Compound & Space group & Case & measured & Theory & Result \\
\hline
MgNiMnF₆ (magnesium nickel manganese fluoride) & P2₁/c, No. 14 & - & - & r2SCAN+U & energy of formation -3.03 eV/atom \\
SrLaAuTe₃ (strontium lanthanum gold telluride) & Pnma, No. 62 & - & - & r²SCAN & bulk modulus 36 GPa \\
HfTe₅ (hafnium telluride) & Cmcm, No. 63 & - & volume 32.95 Å³/atom (diffraction) & vdW-DF3-opt2 & volume 33.0 Å³/atom \\
KBaSb (potassium barium antimonide) & F4̄3m, No. 216 & temperature: 900, bands: hse06, carriers: holes, doping: 19 & - & perturbation theory (r2SCAN) & electronic permittivity, as AMSET was given it 5.5 \\
LaIrO₃ (lanthanum iridium oxide) & Pnma, No. 62 & (121)-oriented surface & - & r²SCAN & surface energy 1.55 J/m2 \\
Ga₆W₈Mo₃Te₅Se₆S₁₇ & P3, No. 143 & temperature: 300 & - & r2SCAN+rVV10 & mean lattice thermal conductivity with one isotope of each element at 300 K by the Boltzmann equation in r2SCAN 36.96 W/(m K); share of the heat-carrying phonons' scattering that is by four-phonon collisions at 300 K by the Boltzmann equation in r2SCAN 12.0 %; free path beyond which half of the heat is carried at 300 K by the Boltzmann equation in r2SCAN 206.7 nm \\
PdAl₂O₄ (palladium aluminum oxide) & I4̄2d, No. 122 & - & - & r²SCAN & volume 13.1 Å³/atom \\
Zn₃SiAs₄ & I4̄2m, No. 121 & - & - & r2SCAN+rVV10 & energy of formation -0.14 eV/atom \\
Cs₂WO₂F₄ & Cm, No. 8 & - & - & r²SCAN & theoretical band gap 4.66 eV \\
Hf₂TaRe₃ intermetallic & P4₃32, No. 212 & - & - & r²SCAN & bulk modulus 246 GPa \\
ZnAlON & Pca2₁, No. 29 & - & - & r²SCAN & net moment 0.00 μB/atom \\
In7AlP8 & F-43m & (100) surface & - & r2SCAN+rVV10 & surface energy 1.11 J/m2 \\